| compound | symmetry | case | lab value | theory | remark | formation energy [eV per atom] |
|---|---|---|---|---|---|---|
| Ag2V3S6Se | P-62m, #189 | - | - | DFT-HSE06 | doubtful: it includes the strain energy of another functional's geometry | -0.80 |
| Sc2VAlO6 | R3 | - | - | DFT-r2SCAN | - | -3.37 |
| MgTaIr2 | P4/mmm, #123 | - | - | DFT-r2SCAN | - | -0.63 |
| HfZrPt16 | C2/m, #12 | - | - | DFT-PBEsol | - | -0.52 |
| BaSr2RuSb2O6 | P3m1, #156 | - | - | DFT-HSE06 | doubtful: it includes the strain energy of another functional's geometry | -1.73 |
| AuSb2S2 | P21/m | sheet, 1 layer | - | MS-B86bl | doubtful: it includes the strain energy of another functional's geometry | -0.03 |
| Co3AgCu3 | P63mc | - | - | TM | doubtful: it includes the strain energy of another functional's geometry | 0.19 |
| Sc2Pd5PtSi | Cm, #8 | - | - | SevenNet-l3i5 (machine-learned potential) | - | -0.88 |
| TiCo2Al3 | P4/mmm, #123 | - | - | MACE-MPA-0 (machine-learned potential) | - | -0.54 |
| MgYCu4 | F-43m, #216 | - | - | DFT-r2SCAN | - | -0.23 |
| Pd5Cu5B2 | F-43m, #216 | - | - | DFT-r2SCAN | - | -0.16 |
| LaI3 (lanthanum iodide) | Cmcm, #63 | - | formation enthalpy = -673.9 kJ/mol (298.15 K, calorimetric data assessed by Cordfunke and Konings) | r2SCAN+D4 | - | -2.05 |
| CdIn2SnAs4 | I-42m | - | - | DFT-PBEsol | - | -0.14 |
| Ta3Nb5N6 | Amm2, #38 | - | - | DFT-HSE06 | - | -1.08 |
| MgSn2Sb2 | Cmc21 | - | - | OFR2 | doubtful: it includes the strain energy of another functional's geometry | -0.02 |
| PtAu4Ag | Cmc21 | - | - | DFT-HSE06 | doubtful: it includes the strain energy of another functional's geometry | -0.01 |